First-principles data

Formula & Symmetry & Case & Functional & Remark & Volume [Å³ per atom] & experimental value \\
\hline
Pd$_{3}$P & Pnma, orthorhombic & - & PBEsol & - & 14.3 & volume = 14.35 Å³/atom (diffraction) \\
MgSiN$_{2}$ & R3m, rhombohedral & biaxial ε$_{∥}$ = +3%, (0001) plane & SCAN & - & 11.3 & - \\
Hg$_{2}$BrI & I4mm, tetragonal & biaxial ε$_{∥}$ = +2%, (110) plane & LDA & - & 31.1 & - \\
GeSi$_{5}$ & C2/m, monoclinic & uniaxially strained by -1.5% along [010] & MACE-MPA-0 (machine-learned potential) & - & 20.8 & - \\
Ga$_{3}$PSb$_{2}$ & Imm2, orthorhombic & biaxial ε$_{∥}$ = -1.2%, (010) plane & PBEsol & - & 25.0 & - \\
Pb3ZrTi2O9 & P4/mmm & - & SevenNet-0 (machine-learned potential) & - & 13.4 & - \\
Mg$_{3}$CdZn$_{2}$Se$_{6}$ & P3m1, trigonal & - & PBEsol & - & 25.2 & - \\
Sc$_{2}$InN$_{3}$ & P$\bar{3}$m1, trigonal & biaxial ε$_{∥}$ = +1%, (0001) plane & CHGNet 0.3.0 (machine-learned potential) & - & 12.1 & - \\
TiHfCN & R3m, rhombohedral & - & PET-OMAD-S (machine-learned potential) & - & 10.7 & - \\
SiSn & Fm$\bar{3}$m, cubic & - & GFN1-xTB (tight binding) & - & 19.6 & - \\
Pd$_{2}$NiPtGe$_{4}$ & Pm, monoclinic & biaxial ε$_{∥}$ = +1.5%, (100) plane & PBEsol & - & 15.5 & - \\
GaAlBN$_{3}$ & Cm, monoclinic & - & r²SCAN+D3(BJ) & - & 9.3 & - \\
SbIn$_{2}$Bi$_{3}$ & P$\bar{6}$m2, hexagonal & - & PET-OMAD-S (machine-learned potential) & - & 30.6 & - \\
Pb2ZnS2Te & I4mm & at 6 GPa & LDA & - & 24.3 & - \\
Ba2PbSnO6 & P4/mmm & - & PBE & - & 15.6 & - \\
GeBi$_{2}$Sb$_{2}$S$_{7}$ & P3m1, trigonal & - & LDA & - & 22.9 & - \\
HgZn$_{2}$PAs & P4mm, tetragonal & - & PBE+D3(BJ) & - & 20.8 & - \\
NiSiC & F$\bar{4}$3m, cubic & - & BLYP & - & 11.6 & - \\
RbNaO$_{8}$I$_{2}$ & R3m, rhombohedral & - & MACE-MPA-0+D3(BJ) (machine-learned potential) & doubtful: it relaxed to a cell whose proportions differ from the given one's by over 8% & 30.6 & - \\
SiO$_{2}$ & P1, triclinic & - & BKS (force field) & - & 17.6 & volume = 14.74 Å³/atom (diffraction) \\
GaAl2PAs2 & P3m1 & at 2 GPa & PBEsol & - & 21.5 & - \\
NaZn3Al & P6/mmm & - & r2SCAN & - & 17.5 & - \\
IrCuAl$_{6}$ & P$\bar{6}$m2, hexagonal & under 6 GPa pressure & optB88-vdW & - & 15.0 & - \\
MgZnO$_{2}$ & Cm, monoclinic & biaxial ε$_{∥}$ = -1.5%, (001) plane & PBEsol & - & 11.7 & - \\